Computed values

Cu₂S (Pn-3m, cubic) (+3% biaxial strain in the (001) plane) was studied in DFT-LDA, where its atomic volume equals 18.7 Å³ per atom. Measurements on unstrained Cu2S (P43212) find a volume of 15.02 Å³/atom (diffraction).

CaZn₂Sb₂ (P-3m1, trigonal) was studied in DFT (PBE), where its atomic volume equals 26.2 Å³ per atom. When it is measured, the volume is 25.50 Å³/atom (diffraction).

Within DFT (PBEsol), ZrTaC₂ (R-3m, rhombohedral) is found to have an atomic volume of 11.7 Å³ per atom.

Within DFT (PBE), SiGe (Pmma) is found to have an atomic volume of 22.0 Å³ per atom.

α-GeTe (-0.8% biaxial strain in the (11-20) plane) was studied in DFT (PBEsol), where its atomic volume equals 25.9 Å³ per atom. Experimentally, unstrained GeTe (Fm-3m) has a volume of 27.16 Å³/atom (diffraction).

AuCu₃Sn₄ (C2/m, monoclinic) was studied in DFT (PBEsol), where its atomic volume equals 19.3 Å³ per atom.

ordered GaP₀.₅Sb₀.₅ (P-4m2, tetragonal) was studied in PET-OMat-S (machine-learned potential), where its atomic volume equals 25.2 Å³ per atom.

Within PET-MAD-S 1.6 (machine-learned potential), Mo2Pt3Pd (Pmm2) (+2% biaxial strain in the (001) plane) is found to have an atomic volume of 15.5 Å³ per atom.

MoGeSi (I4mm, tetragonal) (-0.75% uniaxial strain along [001]) was studied in DFT-LDA, where its atomic volume equals 13.8 Å³ per atom.

AlB2-type CrB2 (P6/mmm) was studied in DFT (PBEsol), where its atomic volume equals 7.4 Å³ per atom. In the lab, it shows a volume of 7.82 Å³/atom (diffraction).

Within PET-MAD-S 1.6+D3(BJ) (machine-learned potential), Ca₃SSe₂ (P-6m2, hexagonal) (P-6m2 order with 19% unlike pairs) is found to have an atomic volume of 24.9 Å³ per atom.

Within CHGNet 0.3.0 (machine-learned potential), LaBiSc₂O₆ (R32, rhombohedral) (at 7.5 GPa) is found to have an atomic volume of 12.8 Å³ per atom.

Within DFT (PBE), Pd is found to have an atomic volume of 15.5 Å³ per atom. Experiment gives it a volume of 14.71 Å³/atom (diffraction).

Sc₂GeSiO₇ (Cm, monoclinic) was studied in DFT (PBE), where its atomic volume equals 12.3 Å³ per atom.

Within MACE-MPA-0 (machine-learned potential), Zr₃Ta₃Mo₂Si₄ (Amm2, orthorhombic) is found to have an atomic volume of 16.7 Å³ per atom.

Within DFT (PBEsol), orthorhombic SrSnO₃ (Pnma, orthorhombic) (at 2.5 GPa) is found to have an atomic volume of 13.1 Å³ per atom. In experiments on SrSnO3 (Pnma) at ambient pressure, the volume is 13.07 Å³/atom (diffraction).

high-temperature clinoenstatite (MgSiO₃) (-3% biaxial strain in the (001) plane) was studied in rigid-ion Morse (force field), where its atomic volume equals 10.5 Å³ per atom. In experiments on unstrained MgSiO3 (Pbca), the volume is 10.39 Å³/atom (diffraction).

Within DFT (PBEsol), Ga2TeS (R-3m) is found to have an atomic volume of 20.8 Å³ per atom.

Within DFT (PBEsol), D022-TiGa₃ (-0.8% biaxial strain in the (100) plane) is found to have an atomic volume of 15.0 Å³ per atom. Experiment gives unstrained TiGa3 (I4/mmm) a volume of 15.75 Å³/atom (diffraction).

Within PET-OMat-S (machine-learned potential), PtNi3GeSi3 (Pm) is found to have an atomic volume of 13.3 Å³ per atom.

ZrMoC₂ (P4/mmm, tetragonal) (-1.5% biaxial strain in the (001) plane) was studied in PET-OMAD-S (machine-learned potential), where its atomic volume equals 11.0 Å³ per atom.

Within CHGNet 0.3.0+D3(BJ) (machine-learned potential), Ag3Cu5O4 (Cm) is found to have an atomic volume of 14.2 Å³ per atom.

Sr2MgWO6 (I4/m) was studied in DFT (r2SCAN), where its atomic volume equals 12.4 Å³ per atom.

Within DFT (PBE), BaSr₂Zr₃O₉ (P-3m1, trigonal) is found to have an atomic volume of 14.7 Å³ per atom.